First-principles data

crystal & space group & expt. & method & remark & result \\
\hline
LuMn5Bi6 & R-3 & - & DFT (r2SCAN) & - & maximum magnetic moment on an individual atom 4.25 μB; magnetization 0.76 T; magnitude of the spin polarisation P at the Fermi energy 60 %; E(lowest non-FM order) − E(FM) 102.5 meV per magnetic atom \\
BaMnP & P4/nmm & - & DFT (r2SCAN) & - & maximum magnetic moment on an individual atom 3.66 μB; magnetization 0.00 T; magnitude of the spin polarisation P at the Fermi energy 0.0 %; E(lowest non-FM order) − E(FM) -301 meV per magnetic atom \\
CsNiCoF7 & P4mm & - & r²SCAN+U & - & maximum magnetic moment on an individual atom 3.07 μB; magnetization 0.00 T; E(lowest non-FM order) − E(FM) -31 meV per magnetic atom \\
TlMnFeS3 & C2221 & - & DFT (r2SCAN) & - & maximum magnetic moment on an individual atom 3.55 μB; magnetization 0.00 T \\
K2Mn2HF5 & P4/mmm & - & r²SCAN+U & - & maximum magnetic moment on an individual atom 3.94 μB; magnetization 0.00 T; E(lowest non-FM order) − E(FM) -32.9 meV per magnetic atom \\
Mn6FeAlSi2 & Cmcm & - & DFT (r2SCAN) & - & maximum magnetic moment on an individual atom 3.27 μB; magnetization 0.00 T; magnitude of the spin polarisation P at the Fermi energy 0.0 %; E(lowest non-FM order) − E(FM) -36 meV per magnetic atom \\
EuAuSb & P63/mmc & saturation moment per atom 2.273 μB (single crystal, in a saturating field, in the basal plane, Isothermal magnetization at 2 K) & DFT (r2SCAN) & - & maximum magnetic moment on an individual atom 6.91 μB; magnetization 1.01 T; magnitude of the spin polarisation P at the Fermi energy 79 %; E(lowest non-FM order) − E(FM) 4 meV per magnetic atom \\
BaCrCoP2 & I-4m2 & - & DFT (r2SCAN) & the magnetic order is undecided & maximum magnetic moment on an individual atom 2.39 μB; magnetization 0.13 T; magnitude of the spin polarisation P at the Fermi energy 46 % \\